Calculated properties

According to r²SCAN+U, CoKO2 (P2_12_12_1) has a largest atomic magnetic moment of 2.70 Bohr magnetons, a magnetic polarization J of 0.00 T and an E(lowest non-FM order) − E(FM) of -250.1 meV per magnetic atom.

According to r²SCAN+U, O12Sn3Sr4V (P2_1/c) has a largest atomic magnetic moment of 0.77 Bohr magnetons, a magnetic polarization J of 0.00 T and an E(lowest non-FM order) − E(FM) of -31 meV per magnetic atom.

According to DFT-r2SCAN, Li5Mn3N6 (P31m) has a largest atomic magnetic moment of 2.62 Bohr magnetons, a magnetic polarization J of 0.78 T, an unsigned degree of spin polarisation at E_F of 99 % and an E(lowest non-FM order) − E(FM) of 6.7 meV per magnetic atom.

According to DFT-r2SCAN, CrPSc (Pnma) has a largest atomic magnetic moment of 2.77 Bohr magnetons, a magnetic polarization J of 0.00 T, an unsigned degree of spin polarisation at E_F of 0.0 % and an E(lowest non-FM order) − E(FM) of -244 meV per magnetic atom.

At the DFT-r2SCAN level, Ag3Hg(PO4)2 (C2/m) (remark: the magnetic order is undecided) shows a largest atomic magnetic moment of 0.17 Bohr magnetons, a magnetic polarization J of 0.07 T, an unsigned degree of spin polarisation at E_F of 88 % and an E(lowest non-FM order) − E(FM) of 5.9 meV per magnetic atom.

At the DFT-r2SCAN level, AsLaNNi (P4/nmm) (remark: the magnetic order is undecided) shows a largest atomic magnetic moment of 0.46 Bohr magnetons, a magnetic polarization J of 0.08 T, an unsigned degree of spin polarisation at E_F of 38 % and an E(lowest non-FM order) − E(FM) of 0.0 meV per magnetic atom.

When LiMnO2 (Pmmn) is measured, the ordered moment is 3.69 μB (for Mn, 11 K, neutron powder diffraction). According to DFT-r2SCAN, LiMnO2 (I41/a) has a largest atomic magnetic moment of 3.21 Bohr magnetons, a magnetic polarization J of 0.00 T and an E(lowest non-FM order) − E(FM) of -45 meV per magnetic atom.

According to r²SCAN+U, Ba8Co8O23 (Cm) (remark: the magnetic order is undecided) has a largest atomic magnetic moment of 2.89 Bohr magnetons, a magnetic polarization J of 0.00 T and an E(lowest non-FM order) − E(FM) of -1 meV per magnetic atom.

In the lab, CrLiO2 (R-3m) shows an ordered moment of 2.68 μB (for Cr, give or take 0.13). According to r²SCAN+U, CrLiO2 (Fd-3m) has a largest atomic magnetic moment of 2.41 Bohr magnetons, a magnetic polarization J of 0.00 T and an E(lowest non-FM order) − E(FM) of -45.1 meV per magnetic atom.

At the r²SCAN+U level, Sr7Mn7O19 (P2/m) shows a largest atomic magnetic moment of 3.18 Bohr magnetons, a magnetic polarization J of 0.00 T and an E(lowest non-FM order) − E(FM) of -20 meV per magnetic atom.

At the r²SCAN+U level, AsLiMn2O6 (P-1) shows a largest atomic magnetic moment of 3.29 Bohr magnetons and an E(lowest non-FM order) − E(FM) of -43 meV per magnetic atom.

When FeNaO2 (R-3m) is measured, the saturation moment per atom is 1.25 μB (in a saturating field, pulsed-field magnetization to 25 T). When FeNaO2 (β, Pna21) is measured, the ordered moment is 4.2 μB (for Fe, 290 K). At the r²SCAN+rVV10 level, FeNaO2 (P6_3/mmc) shows a largest atomic magnetic moment of 3.90 Bohr magnetons, a magnetic polarization J of 0.00 T and an E(lowest non-FM order) − E(FM) of -15 meV per magnetic atom.